We ran r²SCAN on α-PbO2-type magnesium hydride (input cell of Pbcn symmetry) and found that its computed Eg (direct) is 4.427 eV.
We ran PBE0@PBE on Cs2SnGeBr6 (No. 83) (at the lattice parameters of Cs2SnGeI6) and found that its computed E_gap is 2.34 eV. Measurements on unstrained Cs2SnGeBr6 (alloy, Pm-3m) find a band gap of 1.9 eV (diffuse reflectance).
We ran PBEsol on NbCu (No. 187) and found that its density ρ is 8.759 g/cc, its mean nearest-neighbour (NN) spacing is 2.726 angstrom, its lattice constant a is 2.726 angstrom, its lattice parameter c is 4.608 angstrom and its mean distance d_avg of the 12 nearest atoms from the Nb site is 2.758 angstrom.
We ran HSE06@PBE on YGaN2 (No. 166) and found that its computed E_gap is 2.73 eV.
When Ga3AlN2As2 (P3m1) is calculated with PET-OMat-S (machine-learned potential), the V/N is 16.9 A^3/atom.
We ran PBE+D3 on Ga3BAs4 (No. 215) and found that its computed E_gap is 0.52 eV.
We ran PBE+U on CaGdNi8B2 (No. 191) and found that its ΔEf is -0.37 eV atom⁻¹.
When a 2D form of BiSbSe2Te (uniaxial ε = +2% along the shortest lattice translation) is calculated with PBEsol, the E(ε) − E(0) is 2.062 meV per atom and the σ2D (uniaxial, tensile positive) is 1.102 N/m.
When Mo6Cu7 (No. 166) (biaxial ε∥ = +3%, (0001) plane) is calculated with MACE-MPA-0 (machine-learned potential), the E(ε) − E(0) is 27.97 meV per atom and the mean biaxial stress (tension positive) is 10.30 GPa.
When Mg2WGeO6 (No. 146) is calculated with revPBE (remark: doubtful), the harmonic average of the effective mass of holes over crystal directions is 1.682 m₀.
We ran PBEsol on CsRbSn2Cl6 (P4/mmm) and found that its V/N is 33.4 A^3/atom.
We ran rev-vdW-DF2 on CdSiSbCl (No. 156) and found that its average DOS within approximately ±0.2 eV of the Fermi level is 0.517 states/eV per atom.